Computed values

When Co (Fm-3m) is measured, the bulk modulus is 182 GPa (300 K). r²SCAN predicts that β-Co has a compression modulus of 210 GPa.
Measurements on AlCo (Pm-3m) find a bulk modulus of 162 GPa (CsCl type). vdW-DF-cx gives B2 AlCo (space group Pm-3m, #221) a compression modulus of 181 GPa.
PBE+D3(BJ) predicts that Al4TeSeS2 (space group P3m1, #156) has a compression modulus of 32 GPa.
Stillinger-Weber (force field) gives Hg6STe5 (space group Cm, #8) a compression modulus of 45 GPa.